Calculated properties

Crystal  Space group  System  Method  Remark  Result  lab value
AgAu5Cu  Imm2  -  DFT-PBEsol  -  lattice constant a 2.875 Å; lattice constant b 3.908 Å; lattice constant c 20.23 Å; density 16.90 g/cm³; mean distance to the nearest neighbour 2.784 Å  -
Fe4Si3Ge3  C222  uniaxial [001] strain of +1.5%  DFT-r2SCAN  -  lattice constant a 7.580 Å; lattice constant b 7.612 Å; lattice constant c 8.763 Å; density 6.904 g/cm³; mean distance to the nearest neighbour 2.261 Å; shortest distance from Fe to its first shell of neighbours 2.238 Å  -
Mn3Ge  P63/mmc  P = 4 GPa  DFT-PBEsol  -  lattice constant a 5.054 Å; lattice constant c 4.083 Å; density 8.731 g/cm³; mean distance to the nearest neighbour 2.465 Å; shortest distance from Ge to its first shell of neighbours 2.528 Å; longest distance from Ge to its first shell of neighbours 2.537 Å  Mn3Ge (D0_19, P63/mmc) at ambient pressure: a = 5.347 Å (composition Mn3.4Ge)
Fe5Pt4Ni  Pmmm  -  DFT-PBEsol  -  lattice constant a 2.660 Å; lattice constant b 3.674 Å; lattice constant c 13.22 Å; density 14.37 g/cm³; mean distance to the nearest neighbour 2.564 Å  -
tetragonal zircon BiVO4  I41/amd  -  DFT-r2SCAN  -  lattice constant a 7.309 Å; lattice constant c 6.454 Å; density 6.240 g/cm³; mean distance to the nearest neighbour 1.829 Å; shortest distance from Bi to its first shell of neighbours 2.386 Å; longest distance from Bi to its first shell of neighbours 2.512 Å  a = 7.303, c = 6.458 Å (dreyerite, zircon type), density = 6.25 g/cm³ (dreyerite, X-ray)
BiAs7Se12  Pm  -  r2SCAN+D3(BJ)  -  lattice constant a 11.33 Å; lattice constant b 3.755 Å; lattice constant c 11.93 Å; density 5.498 g/cm³; mean distance to the nearest neighbour 2.455 Å; β of the conventional cell 90.87 °  -
HgTe  P3221  uniaxial [0001] strain of -3.6%  DFT-HSE06  -  lattice constant a 4.788 Å; lattice constant c 9.970 Å; density 8.261 g/cm³; mean distance to the nearest neighbour 2.697 Å; shortest distance from Hg to its first shell of neighbours 2.697 Å; longest distance from Hg to its first shell of neighbours 2.697 Å  unstrained HgTe (F-43m): density = 8.1 g/cm³
GePbC2  P3m1  -  r2SCAN+rVV10  -  lattice constant a 3.287 Å; lattice constant c 26.05 Å; density 8.280 g/cm³; mean distance to the nearest neighbour 2.005 Å; shortest distance from C to its first shell of neighbours 1.524 Å; longest distance from C to its first shell of neighbours 2.297 Å  -
W2Si  P-31m  +1% equibiaxial strain in (0001)  DFT-r2SCAN  -  lattice constant a 5.899 Å; lattice constant c 5.327 Å; density 12.28 g/cm³; mean distance to the nearest neighbour 2.437 Å; shortest distance from W to its first shell of neighbours 2.417 Å; longest distance from W to its first shell of neighbours 2.487 Å  -
TaNO2F6  C2/m  P = 1 GPa  HSE06+D3  doubtful: two programs disagree under rev-vdW-DF2  lattice constant a 8.912 Å  -
CdSc2Zr  P4/mmm  +0.75% equibiaxial strain in (001)  DFT-r2SCAN  -  lattice constant a 3.323 Å; lattice constant c 8.350 Å; density 5.287 g/cm³; mean distance to the nearest neighbour 3.118 Å; shortest distance from Zr to its first shell of neighbours 3.195 Å; longest distance from Zr to its first shell of neighbours 3.323 Å  -
B7As3Sb4  R3  -1.2% equibiaxial strain in (0001)  DFT-HSE06  -  lattice constant a 9.299 Å; lattice constant c 8.745 Å; density 5.990 g/cm³; mean distance to the nearest neighbour 2.115 Å; shortest distance from Sb to its first shell of neighbours 2.199 Å; longest distance from Sb to its first shell of neighbours 2.256 Å  -
ZrPt2S6  C2/m  uniaxial [010] strain of -0.5%  HSE06+D3  -  lattice constant a 13.39 Å; lattice constant b 3.548 Å; lattice constant c 7.991 Å; density 6.131 g/cm³; mean distance to the nearest neighbour 2.397 Å; shortest distance from S to its first shell of neighbours 2.345 Å  -
W3Mo4  Fmm2  uniaxial [001] strain of +1.6%  DFT-r2SCAN  -  lattice constant a 3.150 Å; lattice constant b 4.452 Å; lattice constant c 31.79 Å; density 13.94 g/cm³; mean distance to the nearest neighbour 2.727 Å; shortest distance from W to its first shell of neighbours 2.727 Å  -
In6PBi2Sb3  Cm  +3% uniaxial strain along [001]  DFT-r2SCAN  -  lattice constant a 24.00 Å; lattice constant b 4.558 Å; lattice constant c 8.204 Å; density 5.944 g/cm³; mean distance to the nearest neighbour 2.772 Å; shortest distance from Sb to its first shell of neighbours 2.810 Å  -
Hf4ZrS8Te2  C2/m  at 1.5 GPa  r2SCAN+D3(BJ)  -  lattice constant a 22.14 Å; lattice constant b 3.669 Å; lattice constant c 8.923 Å; density 6.243 g/cm³; mean distance to the nearest neighbour 2.552 Å; shortest distance from Te to its first shell of neighbours 2.847 Å  -
C10H8N2S2  P21/c  at 3 GPa  HSE06+D3  -  lattice constant a 8.020 Å; lattice constant b 6.241 Å; lattice constant c 8.947 Å; density 1.785 g/cm³; mean distance to the nearest neighbour 1.233 Å; shortest distance from S to its first shell of neighbours 1.713 Å  -
Fe5CoRh2  I4/mmm  -0.75% equibiaxial strain in (001)  DFT-PBEsol  -  lattice constant a 5.739 Å; lattice constant c 5.859 Å; density 9.361 g/cm³; mean distance to the nearest neighbour 2.503 Å; shortest distance from Fe to its first shell of neighbours 2.503 Å; longest distance from Fe to its first shell of neighbours 2.503 Å  -
MnAgIn2Te4  I-42m  -  DFT-PBEsol  -  lattice constant a 6.486 Å; lattice constant c 12.53 Å; density 5.689 g/cm³; mean distance to the nearest neighbour 2.706 Å  -
Ca2MgNi4Al3  P-4m2  uniaxial [001] strain of -0.8%  DFT-r2SCAN  -  lattice constant a 4.239 Å; lattice constant c 9.559 Å; density 4.062 g/cm³; mean distance to the nearest neighbour 2.546 Å; shortest distance from Ni to its first shell of neighbours 2.378 Å; longest distance from Ni to its first shell of neighbours 2.493 Å  -
epsilon-Cu3Sn  Pmmn  uniaxial [010] strain of +1.2%  DFT-r2SCAN  -  lattice constant a 4.266 Å; lattice constant b 5.539 Å; lattice constant c 4.779 Å; density 9.097 g/cm³; mean distance to the nearest neighbour 2.615 Å; shortest distance from Cu to its first shell of neighbours 2.585 Å  Cu3Sn (Pmmn): a = 4.32, b = 5.49, c = 4.74 Å (diffraction, on the paper's own axes); unstrained Cu3Sn (orthorhombic Cu3Ti type, Pmmn): density = 8.9 g/cm³
TaAs  I41md  -  DFT-r2SCAN  -  lattice constant a 3.444 Å; lattice constant c 11.73 Å; density 12.21 g/cm³; mean distance to the nearest neighbour 2.612 Å  a = 3.435, c = 11.641 Å (body-centred tetragonal NbAs type, literature crystal structure determination)
Cu3Fe2Co  Pm  P = 4 GPa  DFT-PBEsol  -  lattice constant a 2.433 Å; lattice constant b 4.095 Å; lattice constant c 6.690 Å; density 9.089 g/cm³; mean distance to the nearest neighbour 2.431 Å; shortest distance from Fe to its first shell of neighbours 2.426 Å  -
TlGaF6  R-3  -  DFT-HSE06  -  lattice constant a 5.309 Å; lattice constant c 14.07 Å; density 5.627 g/cm³; mean distance to the nearest neighbour 1.932 Å; shortest distance from Tl to its first shell of neighbours 2.164 Å; longest distance from Tl to its first shell of neighbours 2.164 Å  -